First-principles data

[GGA-PBEsol] B1 yttrium monoantimonide: V/N = 28.6 Å³/atom [measured: volume = 29.28 Å³/atom (diffraction)]
[r²SCAN] Ag2GaAlS4 in I-4: V/N = 21.4 Å³/atom
[HSE] Ga4TiO8 in C2/m: V/N = 11.2 Å³/atom
[r2SCAN+U] BaPr3Ni2O8 in Amm2: V/N = 13.4 Å³/atom
[r²SCAN] cubic antiperovskite Mg3PN: V/N = 14.3 Å³/atom
[r²SCAN] Gd2BiO2 in I4/mmm: V/N = 20.8 Å³/atom
[HSE] Sr3VO6 in Cm: V/N = 16.8 Å³/atom
[r²SCAN] calcium magnesium dioxide in Pmmn: V/N = 11.6 Å³/atom
[r²SCAN] ThRu2Si2 in I4/mmm: V/N = 17.3 Å³/atom
[r²SCAN] HfNiH3 in Cmcm: V/N = 7.6 Å³/atom
[r²SCAN] HgP in C2/m: V/N = 24.8 Å³/atom
[rev-vdW-DF2] KCl5 in Cm: V/N = 29.8 Å³/atom
[r²SCAN] HfVW in Cmcm: V/N = 17.1 Å³/atom
[r²SCAN] BaGdCuTe3 in Cmcm: V/N = 31.9 Å³/atom
[r²SCAN] PuGa5 in Immm: V/N = 19.1 Å³/atom
[r²SCAN] scheelite-type AgTcO4 in I41/a: V/N = 13.5 Å³/atom [measured: volume = 13.84 Å³/atom (100 K, diffraction)]
[r2SCAN+rVV10] Na2Sn2S3 in P-1, no spin: V/N = 25.6 Å³/atom
[r²SCAN] Ti5AlSb2 in I4/mcm: V/N = 17.8 Å³/atom
[r2SCAN+U] chromium(IV) fluoride in C2/c: V/N = 12.5 Å³/atom [measured: volume = 12.42 Å³/atom (diffraction)]
[r²SCAN] cubic calcium titanium trioxide: V/N = 11.4 Å³/atom [measured: CaTiO3 (Pnma): volume = 11.17 Å³/atom (diffraction)]
[optB86b-vdW] Y3C2 in P-3m1: V/N = 20.5 Å³/atom
[r2SCAN+rVV10] SbHPOCl3F6 in Pnma: V/N = 17.5 Å³/atom
[r2SCAN+rVV10] SrBr2·H2O in Pnma: V/N = 18.5 Å³/atom
[r2SCAN+rVV10] antifluorite disodium selenide: V/N = 25.6 Å³/atom [measured: volume = 26.31 Å³/atom (diffraction)]
[r²SCAN] NdFeSi3 in I4mm: V/N = 16.4 Å³/atom
[r²SCAN] LiY2GaO in P4/mmm: V/N = 18.0 Å³/atom
[r²SCAN] Sc4Cu2O in I4/mmm: V/N = 17.2 Å³/atom
[r2SCAN+U] inverse spinel diiron nickel tetraoxide in P4_122: V/N = 10.4 Å³/atom
[r²SCAN] Co5Ir3 in C2/c: V/N = 12.2 Å³/atom
[r²SCAN] VCrC in P21212: V/N = 10.2 Å³/atom
[r2SCAN+U+rVV10] Mg2VCl6 in C2/m: V/N = 22.0 Å³/atom
[r²SCAN] Y2PtSi2 in C2/m: V/N = 20.0 Å³/atom